PBE0 predicts that lanthanum incorporated on the yttrium sublattice (La_Y) in YScCu₂Te₄ (P2/m) (1/4 substitution) has a calculated widest band gap in the vicinity of the Fermi level of 1.510 eV and a calculated energy gap between occupied and unoccupied states of 1.510 eV.
PBEsol gives Fr₂HCl (R3̄m) a calculated widest band gap in the vicinity of the Fermi level of 2.614 eV and a calculated energy gap between occupied and unoccupied states of 2.614 eV.
HSE06 gives gallium incorporated on the mercury sublattice (Ga_Hg) in Cd₃HgS₄ (P4̄3m) (1/4 substitution) a calculated widest band gap in the vicinity of the Fermi level of 1.593 eV and a calculated energy gap between occupied and unoccupied states of 0.000 eV.
HSE06 predicts that Ti₂Si₅C₇ (R3m) has a calculated widest band gap in the vicinity of the Fermi level of 1.717 eV and a calculated energy gap between occupied and unoccupied states of 1.717 eV.
PBEsol gives gadolinium incorporated on the vanadium sublattice (Gd_V) in t-lanthanum orthovanadate (1/6 substitution) a calculated widest band gap in the vicinity of the Fermi level of 1.876 eV and a calculated energy gap between occupied and unoccupied states of 0.308 eV. As measured, undoped LaVO4 (monoclinic monazite, P21/c) has a band gap of 3.5 eV (powder).
HSE06 predicts that iodine incorporated on the tellurium sublattice (I_Te) (next to 3 K, 1 Sc and 2 Y) in K₂YScTe₄ (P2/m) (1/16 substitution) has a calculated widest band gap in the vicinity of the Fermi level of 1.814 eV and a calculated energy gap between occupied and unoccupied states of 0.000 eV.
HSE06 predicts that a neutral scandium-on-gallium antisite (Sc_Ga) in Sc₂InGa₂N₅ (R3̄m) (40-site supercell) has a calculated widest band gap in the vicinity of the Fermi level of 2.048 eV and a calculated energy gap between occupied and unoccupied states of 2.048 eV.
HSE06 gives a neutral titanium-on-zirconium antisite (Ti_Zr) in ZrTi₂GeO₈ (C222) (72-site supercell) a calculated widest band gap in the vicinity of the Fermi level of 4.077 eV and a calculated energy gap between occupied and unoccupied states of 4.077 eV.
PBEsol gives Sc substituting for Hf in CsRbAg2HfSe4 (P2) (1 in 4) a calculated widest band gap in the vicinity of the Fermi level of 1.687 eV and a calculated energy gap between occupied and unoccupied states of 0.000 eV.
HSE06 predicts that cadmium monoxide (I4/m) has a calculated widest band gap in the vicinity of the Fermi level of 1.597 eV and a calculated energy gap between occupied and unoccupied states of 1.597 eV. In the lab, CdO (Fm-3m) shows an optical gap of 2.3 eV (undoped).
PBEsol+D3 gives a neutral nitrogen vacancy (V_N) (next to 4 Ga) in Ga₅AlN₆ (C222) (24-site supercell) a calculated widest band gap in the vicinity of the Fermi level of 1.800 eV and a calculated energy gap between occupied and unoccupied states of 0.000 eV.
r2SCAN predicts that phosphorus incorporated on the selenium sublattice (P_Se) (next to 3 Cu and 1 Hf) in Cu₂HfSe₂Te (P1̄) (1/8 substitution) has a calculated widest band gap in the vicinity of the Fermi level of 0.356 eV and a calculated energy gap between occupied and unoccupied states of 0.000 eV.
rev-vdW-DF2 predicts that yttrium incorporated on the zirconium sublattice (Y_Zr) (next to 2 S and 4 Se) in HfZr₃S₃Se₅ (Cm) (1/6 substitution) has a calculated widest band gap in the vicinity of the Fermi level of 0.244 eV and a calculated energy gap between occupied and unoccupied states of 0.000 eV.
PBEsol gives rubidium incorporated on the potassium sublattice in KIn2ClBr2 (No. 139) (substituted fraction x = 1/5) a calculated widest band gap in the vicinity of the Fermi level of 1.372 eV and a calculated energy gap between occupied and unoccupied states of 1.372 eV.
r²SCAN+D4 gives bismuth incorporated on the tellurium sublattice (Bi_Te) (site 3 of 5) in Ga₇Te₁₀ (R32) (1/20 substitution) a calculated widest band gap in the vicinity of the Fermi level of 1.224 eV and a calculated energy gap between occupied and unoccupied states of 0.000 eV.
DSH predicts that a neutral sodium vacancy (V_Na) in Na₂Li₂HfO₄ (C2/m) (27-site supercell) has a calculated widest band gap in the vicinity of the Fermi level of 3.697 eV, a total magnetic moment per cell of 1 μ_B and a maximum site-projected spin moment of 0.448 μ_B.